PBE run on LuAu3Al7 (R-3c), +0.5% uniaxial strain along [11-20] finished: volume = 18 Å³ per atom; vs measured: unstrained LuAu3Al7 (R-3c): volume = 17.52 Å³/atom (diffraction)
PBEsol run on hexagonal BaInAs (P63/mmc, #194) finished: volume = 31 Å³ per atom
MACE-MPA-0 (machine-learned potential) run on tetragonal LaGdCuO4 (I4mm, #107), (001) in-plane biaxial strain of +0.75% finished: volume = 14 Å³ per atom
MACE-MPA-0+D3(BJ) (machine-learned potential) run on Cs2NaAuCl6 (I4/mmm), +2.4% biaxial strain in the (110) plane finished: volume = 31 Å³ per atom
Stillinger-Weber (force field) run on tetragonal ordered ZnSe0.5S0.5 (P-4m2, #115), (001) in-plane biaxial strain of -1% finished: volume = 21 Å³ per atom
LDA run on α-NiS (P63/mmc), +1.5% uniaxial strain along [1-100] finished: volume = 13 Å³ per atom; vs measured: unstrained NiS (P63/mmc): volume = 13.71 Å³/atom (300 K, diffraction)
PBEsol run on VO2(B) finished: volume = 11 Å³ per atom; vs measured: volume = 11.42 Å³/atom (diffraction)
revTPSS run on LaIrGe (I41md) finished: volume = 22 Å³ per atom